Compound	Symmetry	System	Theory	Remark	Result	observed
F1 Li3 Po1	Pm3̄m	hydrogen in an interstitial position	the study of a defect (r2SCAN+rVV10, against HSE06's band edges)	-	mid-gap defect formation energy in the most favourable chemical-potential limit 1.41 eV	-
HgZnAs2P2	P21/c	(110) surface	r²SCAN	-	surface energy σ 0.39 J/m^2	-
Ba1 Ca1 Co1 N2	C2/m	-	r²SCAN	-	shear modulus of elasticity 25 GPa; E 65 GPa	-
Hg2CdTeSeS	Cc	-	r2SCAN+rVV10	-	computed electronic band gap 0.00 eV	-
Cd2GeS4	I-4	(112) surface	HSE06, as a correction to r2SCAN+rVV10	from the mean of two faces 0.5 eV apart	HSE06 ionization potential 7.22 eV; electron affinity χ calculated with HSE06 4.32 eV	-
Co2TaAl	P4/mmm	-	r²SCAN	-	formation energy -0.36 eV atom⁻¹	-
Ge23 N32 Pd1	R3̄m	-	r2SCANh	-	mean atomic volume 9.8 A^3/atom	-
CaBeO2	I-42d	-	r2SCANh	-	computed electronic band gap 6.45 eV	-
FeB-type YNi	Pnma	-	r²SCAN	-	mean atomic volume 20.1 A^3/atom	volume 20.34 Å³/atom (diffraction)
Mo2 O13 Re2	Cmc2₁	-	r2SCAN+U+rVV10	-	crystallographic density Dx 5.81 g/cc; energy relative to the most stable decomposition products 70 meV per atom; total DOS at the Fermi energy 0.15 per eV per atom	-
Mn7 Pd9	I4/mmm	-	r²SCAN	-	net magnetization 0.28 μB per atom	-
Ga1 Ta3	P4/nmm	-	r²SCAN	-	mean atomic volume 17.5 A^3/atom	-
In1 Ni4 Yb1	F4̄3m	-	r²SCAN	the magnetic order is undecided	net magnetization 0.13 μB per atom	-
wurtzite zinc(II) sulfide(112̄0) surface	-	-	r²SCAN	-	E_vac − E_VBM 6.37 eV	ZnS (phase not stated): ionisation energy 7.5 eV
Al4 B6 O15	P2₁	-	r2SCAN+rVV10	-	formation energy -2.83 eV atom⁻¹	-
C1 Hf2 P1	P6₃/mmc	helium in an interstitial position	r²SCAN	-	binding energy Eb of one inserted He atom -3.05 eV; volume occupied by a single inserted He atom 4.3 Å^3; change in total magnetic moment of the cell on adding one He atom 0.00 Bohr magnetons	-
Al3 In1 P4	I4̄2m	silicon atom occupying a phosphorus lattice site	r2SCAN, against HSE06's band edges	-	donor ionisation energy (EC − ED) 2.22 eV; ionisation energy of the defect's deepest level with respect to the closer band edge 0.77 eV; EA − EV of the dopant 0.77 eV	-
H2 Mg4 Mo2 N10 W3	P6₃/mmc	-	r2SCAN+rVV10	-	formation energy -1.00 eV atom⁻¹	-
Ba2SbN3	Cmc21	-	HSE	-	computed electronic band gap 2.25 eV	-
Cu2 K1 La1 S6 Sb2	Pmn2₁	-	an optimally tuned hybrid with spin-orbit coupling	-	computed electronic band gap 1.99 eV	-
AcNbO4	P2/c	(001) surface	r2SCAN+rVV10	-	surface energy σ 0.95 J/m^2	-
Be4 Hg1 S5(210) surface	I4̄	-	r2SCAN+rVV10	-	surface energy σ 0.68 J/m^2	-
germanium monoarsenide	C2/c	-	r²SCAN	-	shear modulus of elasticity 13 GPa; E 32 GPa	-
O11 Ta4 Tl2	R3̄c	nitrogen atom occupying an oxygen lattice site	r2SCAN, against HSE06's band edges	-	EA − EV of the dopant 0.79 eV; ionisation energy of the defect's deepest level with respect to the closer band edge 0.79 eV	-